Relaxed structures from a DFT study of Gd on Y's site in Y3Al5O12 (Ia-3d)

They can include metastable forms and reference structures, such as a clean host or a free molecule. Learned potentials proposed many of the starting structures, and made any amorphous part.

A periodic cell (Al20GdO48Y11), relaxed in r2SCAN:
80
Lattice="6.0052 6.0052 -6.0052 6.0052 6.0052 6.0052 6.0052 -6.0052 -6.0052" pbc="T T T"
O 11.624 0.608 -10.233
Al 10.504 -0.001 -9.011
O 13.23 2.407 -8.643
O 9.375 1.215 -8.406
Al 12.012 3.005 -7.509
O 8.404 3.372 -7.224
O 7.795 -0.371 -6.612
O 6.611 -4.217 -6.378
O 11.41 1.786 -6.38
O 12.617 4.218 -6.378
Al 9.01 -1.502 -6.008
Al 6.008 -0.002 -6.008
Y 9.008 1.501 -6.007
Al 9.01 4.504 -6.011
Y 15.013 4.502 -6.009
O 6.611 1.785 -5.638
O 10.223 -0.37 -5.401
O 7.793 5.637 -5.413
O 13.8 6.375 -5.405
O 8.407 -2.633 -4.793
O 14.409 2.632 -4.793
O 9.613 3.374 -4.793
Y 6.004 -3.001 -4.506
Al 6.007 2.999 -4.506
Y 12.012 3 -4.509
O 6.377 -0.604 -4.221
O 12.381 0.602 -4.221
O 11.645 5.4 -4.222
O 8.64 1.215 -3.609
O 15.381 4.788 -3.611
O 9.397 7.227 -3.614
O 4.79 2.397 -3.376
O 7.223 3.598 -3.373
O 13.225 8.402 -3.375
Y 4.506 -0.002 -3.006
Al 7.508 -0.001 -3.006
Y 10.51 0 -3.006
Al 9.013 2.998 -3.003
Gd 7.507 6.004 -3.005
Al 10.518 6.004 -3.006
Y 13.514 6.004 -3.006
O 4.79 -2.4 -2.635
O 10.799 2.393 -2.636
O 13.226 3.606 -2.637
O 8.641 -1.215 -2.401
O 2.634 1.214 -2.403
O 9.398 4.781 -2.397
O 6.377 0.603 -1.79
O 5.618 5.396 -1.782
O 11.645 6.608 -1.789
Y 6.005 3 -1.503
Al 12.012 3.002 -1.505
Y 12.012 9.007 -1.504
O 8.408 2.631 -1.218
O 3.606 3.37 -1.219
O 9.614 8.636 -1.218
O 4.22 -0.37 -0.607
O 10.223 0.368 -0.61
O 7.794 6.372 -0.601
O 11.409 4.216 -0.371
Al 6.008 0 -0.003
Al 12.008 0 -0.007
Y 3.006 1.502 -0.005
Al 9.01 1.501 -0.002
Y 9.01 4.501 -0.001
Al 6.003 6.003 0
Al 9.01 7.506 -0.001
O 5.404 1.787 0.366
O 6.61 4.216 0.367
O 11.411 10.223 0.369
O 10.226 6.373 0.601
O 9.611 2.633 1.213
Al 6.006 3.002 1.499
O 8.639 4.789 2.397
O 4.793 3.611 2.631
Al 3.006 3.006 2.997
Al 9.008 3.002 3
Al 7.507 6.004 2.999
Al 9.008 9.006 2.999
O 6.375 5.401 4.214

A periodic cell (Al20GdO48Y11, charge +2), relaxed in r2SCAN with forces of up to 0.20 eV/Å left:
80
Lattice="6.0052 6.0052 -6.0052 6.0052 6.0052 6.0052 6.0052 -6.0052 -6.0052" pbc="T T T"
O 11.652 0.582 -10.23
Al 9.028 -2.974 -9.014
Al 10.511 -0.026 -9.009
O 13.223 2.449 -8.637
O 9.394 1.207 -8.417
Al 11.989 3.008 -7.499
O 8.433 3.335 -7.206
O 7.794 -0.366 -6.618
O 11.433 1.753 -6.395
O 12.572 4.219 -6.364
O 6.673 -4.303 -6.316
Y 14.94 4.518 -6.054
Al 9.002 -1.485 -5.995
Y 9.015 1.453 -6.025
Al 9.129 4.357 -5.978
Al 11.992 6.001 -5.979
O 6.581 1.803 -5.674
O 10.223 -0.371 -5.379
O 13.761 6.4 -5.421
O 7.712 5.042 -5.005
O 8.391 -2.619 -4.796
O 14.453 2.647 -4.791
O 9.761 3.271 -4.77
Al 5.883 3.033 -4.656
Y 5.993 -2.982 -4.494
Y 12.086 2.956 -4.489
O 6.38 -0.583 -4.22
O 12.389 0.59 -4.193
O 11.647 5.393 -4.222
O 7.297 4.01 -3.972
O 9.373 7.226 -3.669
O 8.602 1.291 -3.576
O 15.377 4.789 -3.618
O 4.895 2.477 -3.351
O 13.224 8.398 -3.371
Al 9.013 -2.967 -3.022
Y 4.5 -0.018 -3.024
Al 7.49 0.035 -2.993
Y 10.509 -0.002 -3.007
Al 9.21 2.986 -2.985
Al 10.508 6.006 -3.031
Y 13.511 6.003 -3.005
Al 15.009 8.996 -3.009
Gd 7.511 6.175 -2.831
O 4.779 -2.387 -2.633
O 10.875 2.353 -2.582
O 13.264 3.59 -2.609
O 8.63 -1.189 -2.415
O 2.681 1.24 -2.41
O 9.368 4.784 -2.423
O 6.327 0.594 -1.767
O 5.641 5.343 -1.784
O 11.625 6.599 -1.799
Al 12.088 2.966 -1.462
Y 12.003 8.99 -1.546
Y 5.982 2.986 -1.436
O 8.342 2.694 -1.303
O 9.586 8.62 -1.253
O 3.626 3.373 -1.192
O 10.145 0.422 -0.651
O 7.796 6.382 -0.556
O 4.116 -0.346 -0.529
O 11.437 4.186 -0.362
Al 11.812 0.019 -0.018
Al 8.933 1.542 -0.04
Y 3.027 1.567 -0.021
Y 9.019 4.522 0.016
Al 6.002 5.989 0.033
Al 12.015 6 -0.015
Al 9.031 7.517 0.004
O 11.256 10.247 0.265
O 5.383 1.812 0.367
O 6.622 4.214 0.381
O 10.236 6.379 0.615
O 9.58 2.643 1.181
Al 6.011 3.014 1.513
O 8.633 4.789 2.415
O 4.793 3.631 2.63
Al 7.526 6.018 3.034
O 6.412 5.434 4.29

A periodic cell (Al20GdO48Y11, charge -1, atomic moments summing to 0.7 μB), relaxed in r2SCAN:
80
Lattice="6.0052 6.0052 -6.0052 6.0052 6.0052 6.0052 6.0052 -6.0052 -6.0052" pbc="T T T"
O 11.609 0.599 -10.239
Al 10.497 -0.003 -9.012
O 13.232 2.411 -8.632
O 9.374 1.217 -8.408
Al 12.01 3.003 -7.509
O 8.405 3.373 -7.227
O 7.791 -0.374 -6.612
O 6.603 -4.224 -6.389
O 11.407 1.784 -6.383
O 12.613 4.217 -6.38
Al 9.008 -1.502 -6.008
Y 9.007 1.5 -6.008
Al 9.009 4.501 -6.012
Y 15.012 4.5 -6.01
O 6.607 1.782 -5.637
O 10.223 -0.374 -5.402
O 7.787 5.625 -5.42
O 13.796 6.375 -5.406
O 8.411 -2.624 -4.788
O 14.41 2.626 -4.79
O 9.609 3.376 -4.792
Y 6.004 -3.008 -4.507
Al 6.003 2.997 -4.51
Y 12.009 2.999 -4.508
O 6.386 -0.599 -4.225
O 12.383 0.6 -4.224
O 11.641 5.401 -4.226
O 8.636 1.215 -3.611
O 15.379 4.783 -3.61
O 9.405 7.229 -3.609
O 4.784 2.4 -3.385
O 7.225 3.589 -3.387
O 13.225 8.403 -3.379
Y 4.506 -0.004 -3.006
Al 7.51 -0.003 -3.006
Y 10.509 -0.003 -3.007
Al 9.011 2.997 -3.005
Gd 7.505 6.003 -3.006
Al 10.518 6.002 -3.006
Y 13.511 6.002 -3.006
O 4.785 -2.405 -2.627
O 10.795 2.392 -2.635
O 13.225 3.602 -2.635
O 8.637 -1.219 -2.402
O 2.625 1.215 -2.408
O 9.406 4.775 -2.403
O 6.385 0.594 -1.788
O 5.602 5.401 -1.778
O 11.64 6.604 -1.786
Y 6.005 3.002 -1.505
Al 12.009 3 -1.507
Y 12.009 9.006 -1.505
O 8.411 2.618 -1.225
O 3.597 3.378 -1.223
O 9.61 8.63 -1.22
O 4.222 -0.378 -0.603
O 10.224 0.368 -0.61
O 7.787 6.381 -0.594
O 11.414 4.218 -0.38
Al 6.006 -0.001 -0.006
Y 3.001 1.502 -0.001
Al 9.009 1.496 -0.004
Y 9.006 4.499 -0.006
Al 6.002 6.002 -0.001
Al 12.01 6 -0.002
Al 9.009 7.504 -0.001
O 5.408 1.781 0.372
O 6.603 4.219 0.377
O 11.408 10.221 0.369
O 10.227 6.379 0.598
O 9.602 2.621 1.216
Al 6.003 2.999 1.499
O 8.63 4.783 2.401
O 4.79 3.607 2.627
Al 3.005 3.003 2.998
Al 9.007 3.001 2.998
Al 7.504 6.002 2.999
Al 9.006 9.003 3
O 6.378 5.4 4.216
Al 6.002 6.003 5.999

A periodic cell (Al40GdO96Y23), relaxed in r2SCAN with forces of up to 0.17 eV/Å left:
160
Lattice="0 0 -12.0104 0 12.0104 0 12.0104 0 0" pbc="T T T"
O 5.402 1.79 -11.644
O 6.611 4.219 -11.642
O 0.605 7.793 -11.642
O 11.406 10.223 -11.64
O 7.794 0.37 -11.406
O 4.218 5.638 -11.406
O 10.222 6.375 -11.405
O 1.787 11.643 -11.414
O 9.611 2.636 -10.797
O 2.398 3.373 -10.796
O 8.403 8.639 -10.795
O 3.607 9.378 -10.795
Al 6.004 3.005 -10.51
Y 12.007 3.005 -10.515
Y 6.007 9.009 -10.508
Al 12.009 9.005 -10.508
O 11.627 0.608 -10.227
O 0.368 5.402 -10.222
O 6.376 6.611 -10.223
O 5.64 11.405 -10.224
O 3.386 1.22 -9.616
O 8.641 4.791 -9.613
O 2.636 7.22 -9.612
O 9.372 10.795 -9.613
O 7.218 2.398 -9.378
O 4.792 3.614 -9.376
O 10.793 8.403 -9.376
O 1.215 9.604 -9.374
Gd 1.503 0 -9.008
Al 4.512 0 -9.007
Y 7.505 0 -9.008
Al 10.501 0 -9.007
Al 3.006 3.006 -9.01
Al 9.005 3.003 -9.009
Al 1.502 6.006 -9.008
Y 4.507 6.006 -9.007
Al 7.507 6.005 -9.008
Y 10.508 6.007 -9.007
Al 3.006 9.006 -9.005
Al 9.005 9.008 -9.006
O 1.215 2.408 -8.642
O 10.794 3.608 -8.641
O 4.792 8.398 -8.639
O 7.219 9.612 -8.638
O 9.372 1.216 -8.403
O 2.635 4.792 -8.403
O 8.64 7.22 -8.402
O 3.386 10.791 -8.4
O 5.641 0.605 -7.791
O 6.375 5.401 -7.793
O 0.368 6.61 -7.793
O 11.627 11.403 -7.788
Al -0.001 3.007 -7.506
Y 6.005 3.002 -7.507
Al 6.005 9.006 -7.506
Y 12.006 9.005 -7.504
O 3.606 2.633 -7.219
O 8.402 3.372 -7.221
O 2.398 8.639 -7.219
O 9.611 9.375 -7.219
O 1.787 0.367 -6.602
O 10.223 5.636 -6.609
O 4.217 6.374 -6.609
O 7.795 11.64 -6.61
O 11.406 1.788 -6.375
O 0.605 4.218 -6.373
O 6.61 7.792 -6.374
O 5.403 10.221 -6.371
Al 6.007 -0.001 -6.005
Al 12.006 -0.001 -6.003
Al 3.004 1.501 -6.002
Y 9.005 1.501 -6.005
Y 3.003 4.503 -6.005
Al 9.008 4.503 -6.005
Al 0 6.005 -6.005
Al 6.005 6.005 -6.005
Al 3.003 7.506 -6.004
Y 9.006 7.507 -6.004
Y 3.009 10.508 -6.003
Al 9.008 10.508 -6.003
O 6.61 1.788 -5.636
O 5.4 4.217 -5.637
O 11.405 7.792 -5.635
O 0.606 10.222 -5.637
O 4.219 0.368 -5.399
O 7.793 5.636 -5.4
O 1.788 6.374 -5.4
O 10.221 11.643 -5.395
O 2.397 2.635 -4.789
O 9.613 3.371 -4.791
O 3.607 8.639 -4.789
O 8.403 9.376 -4.789
Y 0 3.003 -4.503
Al 6.005 3.003 -4.504
Al 0 9.008 -4.503
Y 6.006 9.007 -4.503
O 0.367 0.605 -4.217
O 11.642 5.4 -4.217
O 5.636 6.61 -4.217
O 6.374 11.405 -4.217
O 8.639 1.215 -3.607
O 3.37 4.791 -3.608
O 9.376 7.22 -3.607
O 2.635 10.796 -3.606
O 4.79 2.399 -3.371
O 7.22 3.608 -3.372
O 1.215 8.402 -3.372
O 10.796 9.612 -3.371
Al 1.5 0 -3.002
Y 4.506 0.001 -3.002
Al 7.506 0 -3.002
Y 10.508 0 -3.002
Al 3.002 3.003 -3.003
Al 9.008 3.003 -3.003
Y 1.501 6.005 -3.003
Al 4.504 6.005 -3.002
Y 7.506 6.005 -3.003
Al 10.51 6.005 -3.002
Al 3.003 9.008 -3.002
Al 9.008 9.008 -3.002
O 10.796 2.399 -2.634
O 1.215 3.608 -2.634
O 7.221 8.402 -2.633
O 4.79 9.613 -2.633
O 2.634 1.214 -2.398
O 9.376 4.791 -2.399
O 3.37 7.22 -2.398
O 8.639 10.796 -2.398
O 6.374 0.606 -1.788
O 5.636 5.401 -1.788
O 11.642 6.611 -1.788
O 0.367 11.405 -1.788
Al 0 3.004 -1.502
Y 6.007 3.004 -1.501
Y 0.001 9.008 -1.502
Al 6.005 9.008 -1.501
O 8.403 2.634 -1.216
O 3.608 3.373 -1.216
O 9.614 8.641 -1.214
O 2.398 9.376 -1.215
O 10.222 0.368 -0.609
O 1.788 5.637 -0.605
O 7.793 6.375 -0.606
O 4.219 11.643 -0.605
O 0.605 1.789 -0.37
O 11.405 4.22 -0.37
O 5.4 7.794 -0.368
O 6.61 10.223 -0.37
Al 6.007 0.002 0
Al 12.007 0.001 -0.002
Y 3.006 1.504 -0.002
Al 9.009 1.502 -0.001
Al 3.003 4.505 0
Y 9.007 4.504 -0.001
Al 0 6.006 0
Al 6.006 6.006 0
Y 3.003 7.508 0.001
Al 9.008 7.508 0
Al 3.004 10.509 -0.003
Y 9.005 10.51 0.001

A periodic cell (Al40GdO96Y23, charge +2), relaxed in r2SCAN:
160
Lattice="0 0 -12.0104 0 12.0104 0 12.0104 0 0" pbc="T T T"
Al 5.987 -0.001 -11.992
Al 8.949 1.516 -12
Al 3.002 4.519 -12.005
Al 3.121 10.361 -11.992
O 0.582 7.801 -11.673
O 11.266 10.237 -11.737
O 5.389 1.792 -11.648
O 6.613 4.215 -11.644
O 7.761 0.363 -11.401
O 4.22 5.635 -11.39
O 10.234 6.37 -11.403
O 1.712 11.045 -11.006
O 9.613 2.623 -10.796
O 2.39 3.383 -10.803
O 8.448 8.633 -10.807
O 3.747 9.282 -10.781
Al 11.892 9.027 -10.657
Al 6.012 3.004 -10.513
Y 12 3.022 -10.498
Y 6.08 8.957 -10.519
O 11.655 0.572 -10.226
O 0.381 5.415 -10.224
O 6.394 6.606 -10.233
O 5.633 11.392 -10.228
O 1.288 10.017 -9.976
O 3.365 1.225 -9.667
O 8.649 4.784 -9.616
O 2.605 7.296 -9.595
O 9.38 10.791 -9.626
O 7.223 2.39 -9.382
O 4.794 3.611 -9.382
O 10.902 8.476 -9.355
Al 4.503 0.008 -9.036
Y 7.507 0 -9.008
Al 3.017 3.045 -9.019
Al 9.006 2.995 -9.007
Al 1.501 6.039 -9.005
Y 4.527 5.995 -9.005
Al 7.529 6.008 -9.014
Y 10.518 5.976 -9.002
Al 3.204 8.989 -8.996
Al 9.027 9.027 -9.009
Al 10.511 11.982 -9
Gd 1.502 0.172 -8.836
O 1.217 2.45 -8.627
O 10.796 3.611 -8.638
O 4.87 8.374 -8.612
O 7.253 9.617 -8.644
O 9.394 1.205 -8.404
O 2.642 4.822 -8.421
O 8.681 7.231 -8.435
O 3.358 10.792 -8.436
O 5.619 0.603 -7.803
O 6.385 5.412 -7.802
O 0.362 6.627 -7.785
O 11.649 11.351 -7.782
Y 6.014 3.003 -7.509
Al 11.997 3.025 -7.486
Al 6.066 9.019 -7.492
Y 11.963 8.971 -7.425
O 2.361 8.687 -7.308
O 3.589 2.631 -7.236
O 8.408 3.362 -7.22
O 9.625 9.37 -7.216
O 1.786 0.381 -6.558
O 10.224 5.632 -6.606
O 4.214 6.397 -6.634
O 7.79 11.636 -6.617
O 11.425 1.772 -6.377
O 0.609 4.224 -6.363
O 6.641 7.791 -6.37
O 5.4 10.222 -6.385
Al 2.982 7.525 -6.057
Al 6.008 0.001 -6.012
Al 3.017 1.522 -5.982
Y 8.999 1.498 -6.004
Y 3.007 4.521 -6.009
Al 9.011 4.493 -6
Al 6.007 6.006 -6.011
Al 12.007 5.995 -6
Y 8.99 7.492 -5.995
Y 3.013 10.521 -5.986
Al 9.002 10.505 -6.004
Al 11.997 11.999 -5.963
O 6.606 1.787 -5.645
O 5.389 4.221 -5.65
O 11.399 7.803 -5.626
O 0.613 10.215 -5.625
O 4.218 0.37 -5.396
O 7.791 5.622 -5.403
O 1.78 6.396 -5.426
O 10.22 11.636 -5.397
O 2.394 2.644 -4.784
O 9.625 3.358 -4.787
O 3.579 8.649 -4.829
O 8.401 9.374 -4.793
Al 6.003 3.008 -4.515
Y 12.007 2.999 -4.487
Al 0.001 9.013 -4.489
Y 6.007 9 -4.509
O 0.361 0.587 -4.186
O 11.651 5.396 -4.219
O 5.632 6.61 -4.231
O 6.365 11.402 -4.224
O 8.628 1.206 -3.596
O 3.363 4.788 -3.612
O 9.382 7.211 -3.621
O 2.622 10.794 -3.593
O 4.789 2.402 -3.376
O 7.222 3.605 -3.385
O 1.215 8.399 -3.369
O 10.794 9.628 -3.373
Al 1.502 0.003 -2.969
Y 4.496 0.007 -3.031
Y 10.487 0.002 -3.012
Al 3.007 3.008 -3.013
Al 9.007 2.997 -3.001
Y 1.502 5.999 -3.009
Al 4.506 5.999 -3.016
Y 7.507 5.995 -3.013
Al 10.508 5.991 -3.009
Al 3.005 8.997 -3.016
Al 8.997 8.995 -3.014
Al 7.485 12.004 -3
O 10.8 2.374 -2.61
O 1.223 3.582 -2.612
O 7.214 8.394 -2.646
O 4.779 9.616 -2.638
O 2.641 1.223 -2.381
O 9.382 4.777 -2.397
O 3.373 7.215 -2.414
O 8.62 10.785 -2.402
O 6.333 0.572 -1.777
O 5.632 5.386 -1.796
O 11.64 6.594 -1.793
O 0.398 11.423 -1.712
Al 0.022 2.95 -1.483
Y 6.023 3.012 -1.516
Al 5.996 8.985 -1.519
Y 11.994 8.983 -1.546
O 8.373 2.638 -1.217
O 3.615 3.381 -1.205
O 9.603 8.618 -1.242
O 2.421 9.345 -1.208
O 10.145 0.395 -0.633
O 1.789 5.638 -0.608
O 7.799 6.361 -0.614
O 4.112 11.663 -0.532
O 11.434 4.179 -0.36
O 5.411 7.766 -0.39
O 6.565 10.211 -0.374
O 0.643 1.7 -0.321
Y 8.934 10.5 -0.051
Al 11.811 0.011 -0.018
Y 3.051 1.583 -0.037
Y 9.007 4.498 -0.007
Al -0.001 5.992 -0.011
Al 6.016 5.994 -0.012
Y 3.019 7.461 -0.025
Al 9.018 7.489 -0.023

A periodic cell (Al40GdO96Y23, charge -1, atomic moments summing to 0.6 μB), relaxed in r2SCAN:
160
Lattice="0 0 -12.0104 0 12.0104 0 12.0104 0 0" pbc="T T T"
O 5.405 1.787 -11.639
O 6.608 4.22 -11.639
O 0.605 7.79 -11.639
O 11.408 10.223 -11.637
O 7.793 0.373 -11.409
O 4.22 5.633 -11.408
O 10.225 6.379 -11.407
O 1.784 11.637 -11.418
O 9.609 2.632 -10.795
O 2.402 3.377 -10.793
O 8.404 8.634 -10.793
O 3.607 9.38 -10.795
Y 0.002 3.002 -10.508
Al 6.005 3.005 -10.509
Al 0.001 9.005 -10.51
Y 6.008 9.006 -10.512
O 11.62 0.604 -10.23
O 0.374 5.404 -10.224
O 6.38 6.608 -10.226
O 5.639 11.406 -10.227
O 3.394 1.223 -9.612
O 8.636 4.789 -9.612
O 2.634 7.22 -9.613
O 9.375 10.792 -9.612
O 7.221 2.4 -9.381
O 4.792 3.611 -9.379
O 10.793 8.406 -9.38
O 1.219 9.601 -9.38
Gd 1.501 0.001 -9.009
Al 4.515 0 -9.008
Y 7.508 0 -9.009
Al 10.5 0 -9.007
Al 3.007 3.006 -9.009
Al 9.007 3.004 -9.009
Al 1.504 6.006 -9.008
Y 4.509 6.005 -9.007
Al 7.508 6.005 -9.008
Y 10.509 6.005 -9.007
Al 3.007 9.005 -9.007
Al 9.007 9.007 -9.007
O 1.22 2.409 -8.634
O 10.793 3.605 -8.634
O 4.792 8.4 -8.637
O 7.221 9.61 -8.636
O 9.374 1.218 -8.404
O 2.634 4.792 -8.402
O 8.635 7.222 -8.404
O 3.393 10.788 -8.403
O 5.64 0.603 -7.789
O 6.38 5.403 -7.791
O 0.374 6.608 -7.791
O 11.621 11.405 -7.784
Al 0 3.006 -7.506
Y 6.007 3.004 -7.504
Y 0.001 9.009 -7.506
Al 6.005 9.007 -7.506
O 3.607 2.63 -7.22
O 8.404 3.375 -7.222
O 2.402 8.635 -7.222
O 9.609 9.379 -7.221
O 1.785 0.372 -6.598
O 10.226 5.632 -6.608
O 4.22 6.379 -6.607
O 7.794 11.638 -6.608
O 11.407 1.787 -6.378
O 0.604 4.221 -6.376
O 6.608 7.79 -6.378
O 5.404 10.224 -6.377
Al 6.007 -0.001 -6.004
Al 12.008 -0.001 -6.003
Al 3.003 1.502 -6.002
Y 9.006 1.503 -6.004
Y 3.005 4.505 -6.005
Al 9.008 4.503 -6.005
Al 0 6.005 -6.005
Al 6.006 6.005 -6.005
Al 3.003 7.506 -6.005
Y 9.006 7.505 -6.003
Y 3.003 10.508 -6.006
Al 9.009 10.509 -6.004
O 6.61 1.785 -5.631
O 5.402 4.219 -5.632
O 11.409 7.791 -5.632
O 0.602 10.225 -5.632
O 4.22 0.372 -5.403
O 7.791 5.63 -5.402
O 1.786 6.378 -5.402
O 10.222 11.639 -5.396
O 2.399 2.632 -4.787
O 9.612 3.375 -4.789
O 3.605 8.635 -4.789
O 8.406 9.381 -4.787
Y -0.001 3.003 -4.503
Al 6.005 3.002 -4.504
Al 0 9.008 -4.503
Y 6.007 9.007 -4.503
O 0.369 0.606 -4.217
O 11.64 5.402 -4.218
O 5.632 6.607 -4.219
O 6.378 11.407 -4.219
O 8.634 1.218 -3.605
O 3.374 4.789 -3.606
O 9.382 7.222 -3.605
O 2.629 10.793 -3.604
O 4.788 2.4 -3.375
O 7.222 3.606 -3.376
O 1.217 8.404 -3.375
O 10.793 9.61 -3.376
Al 1.5 0 -3.003
Y 4.504 0 -3.001
Al 7.506 0 -3.003
Y 10.504 0 -3.002
Al 3.003 3.003 -3.003
Al 9.008 3.003 -3.003
Y 1.502 6.005 -3.004
Al 4.504 6.005 -3.002
Y 7.508 6.005 -3.004
Al 10.51 6.005 -3.002
Al 3.003 9.007 -3.003
Al 9.008 9.007 -3.002
O 10.793 2.401 -2.63
O 1.217 3.606 -2.631
O 7.223 8.404 -2.629
O 4.788 9.611 -2.629
O 2.629 1.217 -2.401
O 9.382 4.788 -2.4
O 3.374 7.221 -2.4
O 8.634 10.793 -2.4
O 6.378 0.604 -1.787
O 5.632 5.403 -1.786
O 11.64 6.607 -1.787
O 0.369 11.406 -1.789
Al 0 3.003 -1.502
Y 6.005 3.004 -1.502
Al 6.005 9.008 -1.502
Y 12.008 9.007 -1.502
O 8.405 2.631 -1.217
O 3.606 3.376 -1.218
O 9.611 8.635 -1.216
O 2.399 9.378 -1.218
O 10.222 0.372 -0.608
O 1.787 5.633 -0.603
O 7.791 6.379 -0.603
O 4.221 11.638 -0.602
O 0.601 1.786 -0.374
O 11.408 4.22 -0.373
O 5.402 7.792 -0.372
O 6.609 10.225 -0.374
Al 6.007 0.001 -0.001
Al 12.008 0.001 -0.003
Y 3.002 1.503 0.001
Al 9.008 1.502 -0.002
Al 3.004 4.504 0
Y 9.008 4.506 -0.001
Al 0 6.005 0
Al 6.006 6.006 -0.001
Y 3.004 7.506 0
Al 9.008 7.507 0
Al 3.004 10.508 -0.004
Y 9.007 10.507 -0.002

A periodic cell (Al20GdO48Y11, charge +2), relaxed in HSE06 with forces of up to 0.18 eV/Å left:
80
Lattice="6.0052 6.0052 -6.0052 6.0052 6.0052 6.0052 6.0052 -6.0052 -6.0052" pbc="T T T"
O 11.648 0.581 -10.233
Al 9.026 -2.972 -9.015
Al 10.509 -0.027 -9.01
O 13.218 2.45 -8.644
O 9.389 1.203 -8.417
Al 11.988 3.01 -7.502
O 8.439 3.333 -7.2
O 7.801 -0.358 -6.613
O 11.437 1.755 -6.396
O 12.573 4.215 -6.361
O 6.675 -4.298 -6.312
Y 14.937 4.516 -6.059
Al 9.004 -1.486 -5.995
Y 9.018 1.463 -6.026
Al 9.133 4.355 -5.971
Al 11.994 6.001 -5.977
O 6.574 1.81 -5.678
O 10.218 -0.363 -5.379
O 13.765 6.396 -5.422
O 7.712 5.019 -4.993
O 8.394 -2.623 -4.8
O 14.452 2.649 -4.795
O 9.767 3.266 -4.768
Al 5.88 3.039 -4.657
Y 5.995 -2.981 -4.49
Y 12.087 2.951 -4.496
O 6.377 -0.581 -4.217
O 12.385 0.59 -4.192
O 11.655 5.394 -4.217
O 7.298 4.021 -3.994
O 9.372 7.222 -3.673
O 8.611 1.286 -3.573
O 15.37 4.793 -3.616
O 13.219 8.402 -3.363
O 4.9 2.485 -3.347
Al 9.014 -2.967 -3.022
Y 4.504 -0.018 -3.021
Al 7.49 0.035 -2.991
Y 10.51 -0.007 -3.011
Al 9.219 2.981 -2.979
Al 10.51 6.005 -3.032
Y 13.513 6.006 -3.004
Al 15.01 8.997 -3.007
Gd 7.508 6.175 -2.836
O 4.783 -2.384 -2.639
O 10.881 2.351 -2.584
O 13.26 3.589 -2.616
O 8.634 -1.187 -2.415
O 2.687 1.237 -2.413
O 9.371 4.782 -2.423
O 6.322 0.593 -1.769
O 5.642 5.338 -1.789
O 11.63 6.598 -1.802
Al 12.09 2.966 -1.463
Y 12.002 8.991 -1.544
Y 5.972 2.981 -1.428
O 8.339 2.698 -1.299
O 9.582 8.619 -1.251
O 3.625 3.371 -1.19
O 10.139 0.422 -0.654
O 7.802 6.371 -0.556
O 4.109 -0.341 -0.519
O 11.441 4.181 -0.356
Al 11.801 0.026 -0.024
Al 8.93 1.544 -0.039
Y 3.036 1.576 -0.024
Y 9.017 4.517 0.019
Al 6.001 5.988 0.032
Al 12.015 6.002 -0.014
Al 9.031 7.513 0.004
O 11.25 10.247 0.259
O 5.384 1.815 0.366
O 6.619 4.21 0.377
O 10.232 6.371 0.615
O 9.578 2.649 1.177
Al 6.01 3.015 1.515
O 8.637 4.794 2.418
O 4.796 3.632 2.637
Al 7.524 6.019 3.035
O 6.402 5.438 4.285

A periodic cell (Al20GdO48Y11), relaxed in HSE06 with forces of up to 0.14 eV/Å left:
80
Lattice="6.0052 6.0052 -6.0052 6.0052 6.0052 6.0052 6.0052 -6.0052 -6.0052" pbc="T T T"
O 11.611 0.609 -10.237
Al 10.494 -0.001 -9.011
O 13.225 2.42 -8.648
O 9.365 1.214 -8.406
Al 12.009 3.007 -7.509
O 8.405 3.365 -7.221
O 7.799 -0.366 -6.61
O 6.61 -4.216 -6.373
O 11.409 1.793 -6.373
O 12.616 4.214 -6.372
Al 9.009 -1.502 -6.007
Al 6.008 -0.002 -6.007
Al 12.004 -0.001 -6.001
Y 9.006 1.499 -6.009
Al 9.012 4.5 -6.013
Y 15.014 4.505 -6.009
O 6.611 1.789 -5.645
O 10.215 -0.363 -5.397
O 7.797 5.638 -5.425
O 13.804 6.37 -5.405
O 8.408 -2.639 -4.796
O 14.411 2.639 -4.796
O 9.614 3.365 -4.799
Y 6.004 -3.003 -4.513
Al 6.004 2.997 -4.508
Y 12.014 3.003 -4.503
O 6.371 -0.604 -4.215
O 12.375 0.604 -4.215
O 11.655 5.4 -4.22
O 8.648 1.208 -3.611
O 15.37 4.79 -3.611
O 9.411 7.231 -3.615
O 4.793 2.398 -3.37
O 7.219 3.584 -3.369
O 13.221 8.404 -3.372
Y 4.503 0.002 -3.005
Al 7.509 0 -3.006
Y 10.512 -0.002 -3.004
Al 9.017 2.994 -3.004
Gd 7.51 6.004 -3.006
Al 10.527 6.004 -3.005
Y 13.512 6.004 -3.004
O 4.794 -2.399 -2.643
O 10.806 2.39 -2.642
O 13.221 3.605 -2.639
O 8.646 -1.209 -2.401
O 2.638 1.21 -2.403
O 9.411 4.777 -2.396
O 6.371 0.602 -1.795
O 5.605 5.395 -1.778
O 11.655 6.61 -1.791
Y 6.003 2.999 -1.504
Al 12.012 3 -1.503
Y 12.013 9.007 -1.505
O 8.408 2.638 -1.214
O 3.604 3.364 -1.212
O 9.613 8.642 -1.212
O 4.218 -0.367 -0.607
O 10.217 0.363 -0.612
O 7.796 6.369 -0.587
O 11.412 4.212 -0.365
Al 6.009 0 -0.004
Al 12.006 -0.001 -0.01
Y 3.005 1.5 -0.005
Al 9.01 1.501 -0.004
Y 9.014 4.503 -0.001
Al 9.013 7.507 0.002
O 5.406 1.792 0.359
O 6.61 4.213 0.36
O 11.409 10.216 0.362
O 10.223 6.369 0.603
O 9.609 2.64 1.207
Al 6.007 3.003 1.497
O 8.644 4.794 2.396
O 4.801 3.612 2.635
Al 3.011 3.009 2.998
Al 9.007 3.003 2.998
Al 7.507 6.005 3
Al 9.006 9.006 3.001
O 6.37 5.399 4.209
